Calculations on SnSiO4 (Fmmm, no. 69) with DFT-PBE yield a mean electron mass of 0.53 electron masses. With r2SCAN+D3(BJ), we obtain for cadmium metastannate (R32, no. 155) (remark: doubtful: it includes the strain energy of another functional's geometry) an energy of formation of -1.69 eV per atom. With DFT-PBEsol, we obtain for CrRu3Si4 (R3) (on the lattice of CrCo3Si4) a mean distance to the nearest neighbour of 2.280 Å and a mean distance from the Ru site to its 13 nearest neighbours of 2.545 Å. Calculations on KRbO8Br2 (R3m, no. 160) with DFT (LDA) yield an energy of formation of -0.61 eV per atom. Calculations on Sn5S2Se3 (R-3m, no. 166) with DFT-PBE yield a lattice constant a of 4.226 Å, a lattice constant c of 51.67 Å, a density of 5.577 g/cm³, a mean distance to the nearest neighbour of 2.971 Å, a shortest distance from Se to its first shell of neighbours of 3.018 Å and a longest distance from Se to its first shell of neighbours of 3.020 Å. Calculations on CoMnB2 (Pmn2_1, no. 31) (uniaxially strained by +1.2% along [001]) with CHGNet 0.3.0 (machine-learned potential) yield a volume of 8.1 Å³ per atom. With DFT-PBEsol, we obtain for RuHfPb2O6 (I4/m, no. 87) (-1.2% equibiaxial strain in (110)) a volume of 12.6 Å³ per atom. With MEAM (force field), we obtain for NiMn2 (I4/mmm, no. 139) (remark: not the ground state; without LO-TO splitting) a top optical phonon of 247 cm⁻¹. With PBEsol+D3(BJ)+SOC, we obtain for Al2AsSb (P-4m2, no. 115) an elastic constant C13 of 50.75 GPa, an elastic constant C33 of 95.19 GPa, an elastic constant C44 of 43.17 GPa, a Poisson's ratio (Hill average) of 0.282, a Vickers hardness (empirical estimate) of 5.067 GPa and a longitudinal speed of sound in a polycrystal of 5.170 km/s. Calculations on Ge2V2Te5 (P-3m1) with PET-OMat-S (machine-learned potential) (remark: without LO-TO splitting) yield a top optical phonon of 197 cm⁻¹. Calculations on SeCrO6 (P4cc) (at 2.5 GPa) with PET-OMat-S (machine-learned potential) yield a volume of 12.8 Å³ per atom. Calculations on copper indium telluride (P4/mmm, no. 123) with DFT (r2SCAN) yield a density of states within about 0.2 eV of the Fermi level of 0.494 states/eV per atom and a mean Fermi velocity of 6.674 10⁵ m/s. With DFT (r2SCAN), we obtain for AlGa2P3 (P3m1, no. 156) (-1% equibiaxial strain in (0001)) a volume of 20.3 Å³ per atom. Calculations on CoNi3Al8 (P4/mmm) with DFT-PBE yield a density of states within about 0.4 eV of the Fermi level of 0.491 states/eV per atom. Calculations on RuCo2TiSi8 (Pmmm) with DFT (r2SCAN) yield a volume of 13.8 Å³ per atom. With DFT (LDA), we obtain for AlFeBi2O6 (I4/m, no. 87) an energy of formation of -1.96 eV per atom. Calculations on Mg3Zn4O7 (R3m) (R3m order with 43% unlike pairs) with MACE-MPA-0 (machine-learned potential) yield a volume of 12.3 Å³ per atom. In the lab, Ti (P63/mmc) at ambient pressure shows a volume of 17.66 Å³/atom (diffraction). Calculations on alpha-titanium (at 2 gigapascals) with PET-MAD-S 1.6 (machine-learned potential) yield a volume of 17.1 Å³ per atom. With revPBE, we obtain for ZrGa2SrO6 (R32, no. 155) (remark: doubtful: it includes the strain energy of another functional's geometry) an energy of formation of -2.14 eV per atom. Experimentally, CuInS2 (I-42d) has a volume of 21.20 Å³/atom (diffraction). Calculations on CuInS2 (R-3m) with SevenNet-l3i5 (machine-learned potential) yield a volume of 17.9 Å³ per atom. With DFT-PBEsol, we obtain for NbTiGe2 (Amm2, no. 38) a lowest optical phonon at the zone centre (negative if imaginary) of 89.59 cm⁻¹. With MACE-MPA-0 (machine-learned potential), we obtain for Ti2HfPb3O9 (P4/mmm, no. 123) a lowest optical phonon at the zone centre (negative if imaginary) of -201.5 cm⁻¹. Calculations on ZrVS3Se (P3m1) with DFT (LDA) yield a net moment of 0.16 μB per atom. Calculations on WCrGe2Si2 (Amm2) (-2% biaxial strain in the (100) plane) with DFT (r2SCAN) (remark: doubtful) yield a density of states within about 0.2 eV of the Fermi level of 0.095 states/eV per atom.